First-principles data

Task: estimate the MACE-MPA-0 (machine-learned potential) result for LaGd₅IrSe₂ [Amm2].
Answer: bulk modulus 61 GPa

Task: estimate the MACE-MPA-0 (machine-learned potential) result for TiRu₂Al₅ [Pmmm].
Answer: bulk modulus 157 GPa

Task: estimate the vdW-DF3-opt1 result for YIrP [P-6m2].
Answer: bulk modulus 144 GPa

Task: estimate the DFT-r2SCAN result for LuFeSi [P-62m] (remark: doubtful).
Answer: bulk modulus 104 GPa

Q: What does PET-OMat-S (machine-learned potential) give for La₄Ni₃PtO₁₀ [P-1]?
A: The bulk modulus is 125 GPa.

Task: estimate the PET-OMat-S (machine-learned potential) result for FeCoPtNi [P2/m].
Answer: bulk modulus 193 GPa

Task: estimate the DFT-r2SCAN result for Al₂STe₂ [Imm2].
Answer: bulk modulus 26 GPa

Task: estimate the HSE12s+SOC result for CsCl-type CaHg.
Answer: bulk modulus 37 GPa

Q: What does PET-MAD-S 1.6 (machine-learned potential) give for Cu₃ClI₂ [Imm2]?
A: The bulk modulus is 49 GPa.

Task: estimate the MACE-MPA-0 (machine-learned potential) result for Ru₂In₃Pb [Pmna].
Answer: bulk modulus 87 GPa

Task: estimate the DFT (LDA) result for MoCo₄Pt [F-43m].
Answer: bulk modulus 305 GPa

Q: What does PET-OMat-S (machine-learned potential) give for Pt₃Mn₄ [R3] (remark: not the ground state)?
A: The bulk modulus is 247 GPa.

Q: What does DFT-r2SCAN give for TiFe₂In [P4/mmm] (remark: doubtful)?
A: The bulk modulus is 104 GPa.

Task: estimate the DFT-PBEsol result for TaTi₃Bi₂P₂ [P3m1].
Answer: bulk modulus 122 GPa

Q: What does rev-vdW-DF2 give for RbInBiH [P3m1] (lattice fixed to that of CsInBiH)?
A: The bulk modulus is 14 GPa.

Task: estimate the DFT-PBEsol result for CsNa₂VSe₄ [I-42m].
Answer: bulk modulus 20 GPa

Q: What does N12 give for AuRhSe2 [P63/mmc]?
A: The bulk modulus is 92 GPa.

Experimentally, CdS (P63mc) has a bulk modulus of 60.7 GPa.
Q: What does PET-OMat-S+D3(BJ) (machine-learned potential) give for cadmium monosulfide [R-3m]?
A: The bulk modulus is 29 GPa.

Q: What does DFT-r2SCAN give for Sc2InS [R-3m]?
A: The bulk modulus is 81 GPa.

Task: estimate the PET-OMat-S (machine-learned potential) result for Ti2WRu3Si3 [Amm2].
Answer: bulk modulus 212 GPa

Task: estimate the MACE-MPA-0 (machine-learned potential) result for MoIrNi [P2₁/m].
Answer: bulk modulus 258 GPa

Task: estimate the PET-MAD-S 1.6 (machine-learned potential) result for Cd₂Si₂Sb₃P [C2].
Answer: bulk modulus 54 GPa

Q: What does rVV10 give for AgF2 [Cmce]?
A: The bulk modulus is 52 GPa.

Task: estimate the DFT-PBEsol result for NaHgSe [C2/m].
Answer: bulk modulus 14 GPa

Q: What does PET-OMat-S (machine-learned potential) give for Sr2Mg2ZnCu3Si4 [Cm]?
A: The bulk modulus is 65 GPa.

Task: estimate the DFT (LDA) result for tetradymite-type Bi₂Se₂Te.
Answer: bulk modulus 46 GPa

Q: What does PET-OMAD-S (machine-learned potential) give for Cd₄HgS₄Te [Imm2]?
A: The bulk modulus is 55 GPa.

Task: estimate the DFT-HSE06 result for BaNiPb₂ [Cmcm].
Answer: bulk modulus 49 GPa

Task: estimate the MACE-MPA-0 (machine-learned potential) result for K₄Ta₃NbO₁₂ [Im-3m].
Answer: bulk modulus 171 GPa

Q: What does PET-OMat-S (machine-learned potential) give for LaPd₄Al [Cmmm]?
A: The bulk modulus is 118 GPa.

Task: estimate the DFT-PBEsol result for InSc4N5 [I4/m].
Answer: bulk modulus 205 GPa

Q: What does DFT (LDA) give for Li2BrI [P4/mmm]?
A: The bulk modulus is 29 GPa.